First-principles data

Formula & Space group & Theory & V/N [A^3/atom] & lab value \\
\hline
CsFH$_{2}$Na$_{2}$ & Immm, orthorhombic & HSE & 19.0 & - \\
KCrF3 & I4/mcm & r2SCAN+rVV10 & 14.3 & volume 14.69 Å³/atom (diffraction) \\
BaInGeH & P3m1 & HSE & 23.8 & - \\
TcO(SO4)·H2O & Cc & r²SCAN & 11.5 & - \\
GaGeSe & R$\bar{3}$m, rhombohedral & r2SCAN+rVV10 & 24.1 & - \\
Mn3CrS4 & I222 & r2SCAN+rVV10 & 20.6 & - \\
Cs6Te2BrCl & P-3m1 & r2SCAN+rVV10 & 44.6 & - \\
CrLaN$_{3}$ & Pm$\bar{3}$m, cubic & GGA-PBE & 11.3 & - \\